DFT results

With PET-MAD-S 1.6+D3(BJ) (machine-learned potential), we obtain for orthorhombic SO2 (space group P2_12_12_1, orthorhombic) (+3% [001]/[010] shear strain) an energy relative to the unstrained cell of 0.500 meV/atom and a shear stress of 0.291 GPa. Calculations on tetragonal cesium lithium manganese telluride (CsLiMnTe2) (space group I-4m2, tetragonal) (under biaxial strain of -1.6% in the (001) plane) with GGA-PBEsol (remark: not the ground state; without LO-TO splitting) yield a highest zone-center phonon frequency of 334 cm⁻¹. Calculations on monoclinic AlIn3As2SbP (space group Cm, monoclinic) with r2SCAN+rVV10 yield a volume of 27.5 Å³ per atom. With DFT-LDA, we obtain for Zr2TiCo6Sn3 (space group Immm) a density of states within about 0.4 eV of the Fermi level of 0.794 states/eV per atom, a spin polarisation near the Fermi level of -17.28 % and a largest spin moment on one atom of 0.793 μB. Calculations on rhombohedral francium potassium iodide (FrKI2) (space group R-3m, rhombohedral) (under biaxial strain of +1.5% in the (0001) plane) with PET-MAD-S 1.6 (machine-learned potential) yield a volume of 54.5 Å³ per atom. With MS0, we obtain for MgY2Al (space group Immm) a volume of 24.8 Å³ per atom. With r2SCAN+D3(BJ), we obtain for monoclinic rubidium strontium cadmium sulfide (Rb2SrCd2S4) (space group C2/m, monoclinic) (under biaxial strain of -1% in the (001) plane) an energy relative to the unstrained cell of 1.244 meV/atom and a mean in-plane stress, positive in tension of -0.717 GPa. Calculations on hexagonal scandium hafnium nitride (ScHfN) (space group P-6m2, hexagonal) with GGA-PBEsol yield a resistivity at 300 K of 34.1 μΩ cm. Calculations on trigonal Sb3GaN4 (space group P3m1, trigonal) with DFT-LDA yield a density of states within about 0.2 eV of the Fermi level of 0.337 states/eV per atom. With PET-OMAD-S (machine-learned potential), we obtain for SnGe4C (space group P3m1) a volume of 20.7 Å³ per atom. With r2SCAN meta-GGA, we obtain for Ni2Cu3 (space group R-3m) a volume of 11.0 Å³ per atom. Calculations on rock salt InP (space group Fm-3m, cubic) with DFT-LDA yield a volume of 20.1 Å³ per atom. Experimentally, InP (F-43m) has a volume of 25.03 Å³/atom (diffraction). With GFN1-xTB (tight binding), we obtain for tetragonal zirconium selenide (ZrSe) (space group P4/nmm, tetragonal) (remark: doubtful: it relaxed to a cell whose proportions differ from the given one's by over 8%) a lowest optical phonon at the zone centre (negative if imaginary) of -30.54 cm⁻¹. With MS2, we obtain for HfRu3B (space group Pm-3m) a formation energy of -0.45 eV per atom. Calculations on vacancy-ordered double perovskite Cs2ZrBr6 (space group Fm-3m) with DFT-LDA (remark: doubtful) yield a mean electron effective mass of 1.59 electron masses. Calculations on monoclinic calcium tantalum oxide (Ca3Ta2O8) (space group C2/m, monoclinic) with AM05 yield a computed band gap of 4.15 eV. With GGA-PBEsol, we obtain for rhombohedral ordered Cd0.6Hg0.4Se (space group R3m, rhombohedral) (under biaxial strain of +0.5% in the (10-10) plane) (remark: without LO-TO splitting) a highest zone-center phonon frequency of 187 cm⁻¹. With GGA-PBEsol, we obtain for orthorhombic barium strontium copper oxide (BaSrCu3O5) (space group Amm2, orthorhombic) (under biaxial strain of -2% in the (001) plane) a volume of 13.5 Å³ per atom. Calculations on CsLaO2 (space group R3m) with GGA-PBEsol yield a static dielectric constant of 20.3. Calculations on trigonal GeSnO (space group P3m1, trigonal) with HSE06 hybrid DFT yield a density of states within about 0.2 eV of the Fermi level of 0.473 states/eV per atom and a mean Fermi velocity of 7.320 10⁵ m/s. With GGA-PBEsol, we obtain for tetragonal Al2MgGeN4 (space group I-42m, tetragonal) a mean electron effective mass of 0.33 electron masses. Calculations on CO2 (space group P42/mnm) (at 2 GPa) with PBEsol+D3 yield a lowest optical phonon at the zone centre (negative if imaginary) of 125.8 cm⁻¹. Calculations on Mg3Zn2O5 (space group R-3m) with HSE06 hybrid DFT yield a lattice constant a of 2.995 Å, a lattice constant c of 36.57 Å, a density of 4.974 g/cm³ and a mean distance to the nearest neighbour of 2.107 Å. With r2SCAN+D3(BJ)-ATM, we obtain for Sr3CaCl8 (space group I4/mmm) (remark: doubtful) a hole mass (harmonic mean over directions) of 1.041 m_e.